CsHf(OH)$_5$ (Cm); evGW0; calculated bandgap: 7.98 eV
Li2Ca(SO4)2 (C2/c); HSE06; calculated bandgap: 7.94 eV
2H-MoTe$_2$ (P6$_3$/mmc); HSE06; calculated bandgap: 1.22 eV; vs expt.: band gap 1.0 eV (2H, indirect, bulk)
NaPb$_2$NdS$_4$ (Cmmm); HSE06 (remark: 4f levels left out); calculated bandgap: 1.44 eV
Cs$_2$HfCl$_6$ (P6$_3$mc); r2SCAN; calculated bandgap: 4.67 eV; vs expt.: Cs2HfCl6 (Fm-3m): optical gap 5.6 eV (powder, photoluminescence excitation maximum of the intrinsic 375 nm emission)
Na$_2$Li$_4$S$_3$ (I4/mmm); HSE06; calculated bandgap: 4.44 eV
SrBi2Al2O7 (C2/m); HSE06; calculated bandgap: 4.12 eV
Zr$_4$Ni$_4$Pb$_3$Bi (I$\bar{4}$2m); r2SCAN; calculated bandgap: 0.00 eV
KNi$_3$Pb$_5$ (P6/mmm); r2SCAN; calculated bandgap: 0.00 eV
Li2HgSn (Fm-3m); r2SCAN; calculated bandgap: 0.00 eV
double perovskite Cs2NaSbCl6 (Fm-3m); HSE06; calculated bandgap: 3.89 eV
SrCl$_2$ (Pnma); HSE06; calculated bandgap: 6.80 eV; vs expt.: SrCl2 (Fm-3m): band gap 7.5 eV (Cl K and L2)